Computed values

Compound, Symmetry, Case, Functional, Remark, Enthalpy of formation [eV/atom], experiment
Mg4ZnO5, I4/m, -, PBE, -, -2.45, -
LaMnGe3, P63/mmc, -, PBE, -, -0.46, -
Sn3Ge2Si, P3m1, -, PBE, -, 0.07, -
CsSnI2Br, Imma, Imma ordering, PBEsol, -, -1.20, -
B1 BaS, -, -, PET-OMAD-S (machine-learned potential), -, -2.11, "formation enthalpy = -460 kJ/mol, or -2.384 eV/atom (298 K)"
AlCu, Pmmn, -, PBEsol, -, -0.15, "AlCu (η2, C2/m): formation enthalpy = -39.9 kJ/mol"
InI, P6_3/mmc, -, PBEsol, -, -0.46, InI (Cmcm): formation enthalpy = -116.3 kJ/mol (298 K)
NbP, P63/mmc, started as NiAs type, AM05, -, -1.05, -
CdMn2ZnTe4, R3m, -, PBE, -, -0.27, -
PbSi2N4, Imma, -, LDA, doubtful: it includes the strain energy of another functional's geometry, -0.30, -
Cs2Te3, Cmc2_1, -, PBEsol, -, -0.75, -
Sr2TiRuO6, P4/mmm, -, LDA, doubtful: it includes the strain energy of another functional's geometry, -2.89, -
LiPt6Cd, P4/mmm, -, r2SCAN, -, -0.34, -
GeSn3O8, R3m, -, AM05, -, -1.08, -
PtInTl, F-43m, -, r2SCAN, -, -0.32, -
TiSiC2, P3m1, -, PBE, -, -0.17, -
MoReS4, P-6m2, -, PBE, doubtful: it includes the strain energy of another functional's geometry, -0.57, -
CoPt2NiSi4, Pm, -, r2SCAN, -, -0.60, -
Ag4CuNiSn2, Pm, -, LDA, doubtful: it includes the strain energy of another functional's geometry, 0.07, -
Si3C, Pmn21, -, PBE, doubtful: it includes the strain energy of another functional's geometry, 0.14, -
Pb3Ge5, C222, -, MS2, doubtful: it includes the strain energy of another functional's geometry, 0.20, -
NbMo3N4, C2/m, -, PBE, -, -0.54, -
MnFeNi6, Fm-3m, -, LDA, doubtful: it includes the strain energy of another functional's geometry, -0.04, -
Ta2CrC2, R-3m, -, PW91, doubtful: it includes the strain energy of another functional's geometry, -0.32, -
MnZnS2, Cm, -, RPBE, doubtful: it includes the strain energy of another functional's geometry, -0.67, -
LaHfNO2, Pmma, -, r2SCAN, -, -3.10, -
AuLi5Cl6, R3, -, LDA, -, -1.80, -
Bi3Te2Se, P-3m1, -, PBE, doubtful: it includes the strain energy of another functional's geometry, -0.21, -
Pt2Cu2InAl, P-6m2, -, PBE, -, -0.37, -
TiNb3C2N2, P-6m2, -, LDA, doubtful: it includes the strain energy of another functional's geometry, -1.17, -
Co2Al5, P6_3/mmc, -, SevenNet-l3i5 (machine-learned potential), -, -0.49, "formation enthalpy = -290 kJ/mol, or -0.43 eV/atom (experimental value quoted from de Boer et al.)"
Si4C3Ge, Cm, -, PBEsol, -, 0.52, -